According to r2SCAN, Co4 Ga3 Mn1 (No. 166) has a lattice constant a of 4.034 Å, a lattice constant c of 19.81 Å, a density of 8.919 g/cm³ and a mean distance to the nearest neighbour of 2.450 Å.
At the r2SCAN level, Pd4 Ti1 (No. 87) shows a density of 10.55 g/cm³, a mean distance to the nearest neighbour of 2.737 Å, a lattice constant a of 6.224 Å, a lattice constant c of 3.848 Å and a mean distance from the Pd site to its 12 nearest neighbours of 2.764 Å.
According to PET-MAD-S 1.6 (machine-learned potential), Ag6TaNbS8 (P-4m2) has a shear modulus (Hill average) of 14.15 GPa, a Young's modulus (Hill average) of 35.00 GPa, an elastic constant C11 of 39.99 GPa, an elastic constant C12 of 19.14 GPa, an elastic constant C13 of 7.14 GPa and an elastic constant C33 of 52.57 GPa.
According to HSE06, K2InBiIBr5 (P1) has a calculated band gap of 1.8 eV.
At the r2SCAN level, MgTiIrZn (F-43m) shows a density of states within about 0.2 eV of the Fermi level of 0.708 states/eV per atom, a mean Fermi velocity of 3.442 10⁵ m/s, a Drude plasma energy (mean over directions) of 4.051 eV and a resistivity times mean free path, ρλ (mean over directions) of 11.16 10⁻¹⁶ Ω m².
At the r2SCAN+SOC level, Al2 As3 In3 P2 (No. 160) shows a volume of 25 Å³ per atom.
According to HISS+SOC, N3 Ta2 W1 (No. 38) has a calculated band gap of 0.0 eV.
According to r2SCAN, Cs1 Ga1 In1 O4 Rb1 (No. 82) (pressurized to 6 GPa) has a calculated band gap of 3.2 eV.
Experiment gives unstrained AgGaS2 (I-42d) a highest zone-centre phonon of 368.3 cm⁻¹ (E(TO) mode). According to PET-MAD-S 1.6 (machine-learned potential), chalcopyrite AgGaS₂ (No. 122) (uniaxial strain ∥ [001]: +0.75%) (remark: without LO-TO splitting) has a highest zone-center phonon frequency of 344 cm⁻¹.
According to r2SCAN, Ag2 Al1 Ga1 S4 (No. 82) has a static dielectric constant of 8.
At the PBEsol level, Ca2 La1 Mg3 (No. 123) shows a resistivity times mean free path, ρλ (along c) of 27.31 10⁻¹⁶ Ω m².
At the PET-OMat-S (machine-learned potential) level, LaZrGe (P4/nmm) shows a shear modulus (Hill average) of 18.31 GPa, a Young's modulus (Hill average) of 49.46 GPa, an elastic constant C11 of 91.87 GPa, an elastic constant C12 of 57.84 GPa, an elastic constant C13 of 35.31 GPa and an elastic constant C33 of 68.82 GPa.